First-principles data

davemaoite (CaSiO3) (Pm-3m) by DFT (r2SCAN) => atomic volume 9.1 Å³ per atom [measured: CaSiO3 (P-1): volume = 12.18 Å³/atom (diffraction)]
Al2SnSi3O11 (P1) by SevenNet-l3i5+D3(BJ) (machine-learned potential) => atomic volume 13.6 Å³ per atom
HfFe5 (F-43m), +1.2% uniaxial strain along [110] by PET-OMat-S (machine-learned potential) => atomic volume 13.0 Å³ per atom
L12 Mn3Ge (Pm-3m), under biaxial strain of -2% in the (001) plane by hybrid DFT (HSE06) (remark: doubtful) => atomic volume 16.5 Å³ per atom
γ′-GaSe, pressure: 2 GPa by HSE06+D3 => atomic volume 23.5 Å³ per atom [measured: GaSe (P63/mmc) at ambient pressure: volume = 24.24 Å³/atom (diffraction)]
BeZn3S2Se2 (R3m) by DFT (r2SCAN) => atomic volume 19.8 Å³ per atom
ZnScZr2 (P4mm) by MS0 => atomic volume 21.2 Å³ per atom
ordered Mg0.5Hg0.5S (R-3m) by DFT (PBEsol) => atomic volume 23.9 Å³ per atom
Mo3S3Se2Te (P3m1), +0.8% strain applied along the [1-100] axis by PET-OMAD-S+D3(BJ) (machine-learned potential) => atomic volume 18.0 Å³ per atom
Pt2Cu3 (R-3m) by SevenNet-l3i5 (machine-learned potential) => atomic volume 13.6 Å³ per atom
HfTaCSb (P6_3mc) by DFT (PBEsol) => atomic volume 16.2 Å³ per atom
Hf2PbC (P63/mmc), +1.5% biaxial strain in the (0001) plane by DFT (r2SCAN) => atomic volume 18.3 Å³ per atom
MgCd3Hg2S6 (P3m1) by AM05 => atomic volume 24.9 Å³ per atom
ordered Si0.5Sn0.5 (P6_3mc), under biaxial strain of -0.5% in the (0001) plane by MACE-MPA-0 (machine-learned potential) => atomic volume 27.2 Å³ per atom
MgCl2 (P4_2/mnm) by hybrid DFT (HSE06) => atomic volume 22.0 Å³ per atom [measured: MgCl2 (P-3m1): volume = 22.68 Å³/atom (diffraction)]
Zr2TiSn (P4/mmm) by optB88-vdW => atomic volume 20.7 Å³ per atom